ordered GaTe<sub>0.25</sub>Se<sub>0.75</sub> [Cm, monoclinic], atomically thin sheet, 1 layer by LDA => calculated direct gap E<sub>g</sub>,dir 1.512 eV
wurtzite indium mononitride (11-20), 3.6 Å film by PBE+D3(BJ) => calculated direct gap E<sub>g</sub>,dir 1.256 eV [experiment: bulk InN (P63mc): band gap 0.7 eV (approximate)]
α-GeTe [R3m] by GGA-PBE => calculated direct gap E<sub>g</sub>,dir 0.766 eV
GeSc<sub>2</sub>Te<sub>4</sub> (1 0 0) [I-4m2, tetragonal], 8.9 Å film by HSE => calculated direct gap E<sub>g</sub>,dir 1.172 eV
ZB indium monoarsenide by HSE => calculated direct gap E<sub>g</sub>,dir 0.437 eV [experiment: band gap 0.36 eV (sphalerite, at Γ)]
ordered In<sub>0.5</sub>Ga<sub>0.5</sub>Se [P-3m1, trigonal], atomically thin sheet, 2 layers by r2SCAN+D4 => calculated direct gap E<sub>g</sub>,dir 1.602 eV
AlH3 [R-3c], (11-20) surface, 8.8 Å film by HSE => calculated direct gap E<sub>g</sub>,dir 3.686 eV [experiment: bulk AlH3 (R-3c): optical gap 3.72 eV (powder, UV-vis diffuse reflectance absorption edge)]
LuOBiS<sub>2</sub> [P4/nmm, tetragonal], atomically thin sheet, 2 layers by PBE+D4 => calculated direct gap E<sub>g</sub>,dir 0.589 eV
cesium strontium bromide (1 0 0) [Pnma, orthorhombic], 4.2 Å film by HSE06@PBE => calculated direct gap E<sub>g</sub>,dir 4.875 eV
diyttrium triselenide [R-3m, rhombohedral], atomically thin sheet, 3 layers by HSE03 => calculated direct gap E<sub>g</sub>,dir 2.877 eV
β-indium(II) selenide, atomically thin sheet, 2 layers by r2SCAN+D3(BJ)-ATM => calculated direct gap E<sub>g</sub>,dir 1.544 eV [experiment: bulk InSe (P63/mmc): band gap 1.28 eV]
LiMgH<sub>3</sub> (11-20) [R3c, rhombohedral], 9.9 Å film by revPBE => calculated direct gap E<sub>g</sub>,dir 3.540 eV
wolframite InTaO4 [P2/c] by HSE => calculated direct gap E<sub>g</sub>,dir 5.486 eV
matlockite-type SrFBr (1 0 0), 10.5 Å film by HSE06@PBE => calculated direct gap E<sub>g</sub>,dir 5.334 eV
Li<sub>2</sub>HCl (10-10) [R-3m, rhombohedral], 6.7 Å film by HSE06@PBE => calculated direct gap E<sub>g</sub>,dir 3.973 eV
CdI2-type hafnium(IV) sulfide by PBE0@PBE => calculated direct gap E<sub>g</sub>,dir 3.451 eV
B<sub>3</sub>N<sub>2</sub>P (1 0 0) [Imm2, orthorhombic], 8.3 Å film by LDA => calculated direct gap E<sub>g</sub>,dir 1.762 eV
B1 lead monoselenide by HSEsol => calculated direct gap E<sub>g</sub>,dir 0.772 eV [experiment: smallest direct gap 0.29 eV (rocksalt, 300 K, direct)]
ordered Zr<sub>0.25</sub>Ti<sub>0.75</sub>O<sub>2</sub> (0 1 0) [Cmmm, orthorhombic], 9.8 Å film by r²SCAN => calculated direct gap E<sub>g</sub>,dir 1.921 eV
WMoS4 [Pmmn], sheet, 2 layers by HSE06@PBE => calculated direct gap E<sub>g</sub>,dir 2.166 eV [experiment: bulk Mo0.5W0.5S2 (alloy, P63/mmc): smallest direct gap 1.86 eV (300 K, A exciton transition energy, exciton binding not added)]
InGaSeTe [P3m1, trigonal], atomically thin sheet, 3 layers by HSE06@PBE => calculated direct gap E<sub>g</sub>,dir 0.887 eV
KO3Cl phase II [R3m], (11-20) surface, 17.1 Å film by HSE06@PBE => calculated direct gap E<sub>g</sub>,dir 6.869 eV [experiment: bulk KO3Cl (P21/m): band gap 8.0 eV (reflection and photoemission yield spectra)]
ordered Ge<sub>0.5</sub>Si<sub>0.5</sub>O<sub>2</sub> (0 0 1) [P2<sub>1</sub>/c, monoclinic], 9.4 Å film by HSE => calculated direct gap E<sub>g</sub>,dir 4.368 eV
4H-SnS2 [P63mc], sheet, 3 layers by HSE06@PBE => calculated direct gap E<sub>g</sub>,dir 2.367 eV [experiment: bulk SnS2 (CdI2 type, P-3m1): smallest direct gap 2.88 eV (single crystal, forbidden direct transitions, optical absorption)]
pyrite-type CdS<sub>2</sub> (0 0 1), 15.7 Å film by HSE06@PBE => calculated direct gap E<sub>g</sub>,dir 2.424 eV
YScCl<sub>6</sub> [R3, rhombohedral], atomically thin sheet, 1 layer by PBE+D3(BJ) => calculated direct gap E<sub>g</sub>,dir 4.152 eV
rock salt scandium(III) nitride (0 0 1), 4.5 Å film by GGA-PBEsol => calculated direct gap E<sub>g</sub>,dir 0.430 eV [experiment: bulk ScN (rock-salt, Fm-3m): smallest direct gap 2.1 eV]
HgZnSeTe (11-20) [P3m1, trigonal], 6.4 Å film by HSE => calculated direct gap E<sub>g</sub>,dir 2.242 eV
Y<sub>3</sub>AlN<sub>4</sub> (11-20) [R-3m, rhombohedral], 8.3 Å film by HSEsol => calculated direct gap E<sub>g</sub>,dir 1.395 eV
titanium orthosilicate (0 1 0) [Cmmm, orthorhombic], 15.9 Å film by HSE => calculated direct gap E<sub>g</sub>,dir 2.407 eV
RuSeTe [Pmn2<sub>1</sub>, orthorhombic] by HSE => calculated direct gap E<sub>g</sub>,dir 1.599 eV
gamma-gallium monoselenide, atomically thin sheet, 3 layers by PBE0@PBE => calculated direct gap E<sub>g</sub>,dir 2.584 eV [experiment: GaSe (R3m): band gap 3.5 eV (film, doped, 1 layer, 77 K, Scanning tunnelling spectroscopy)]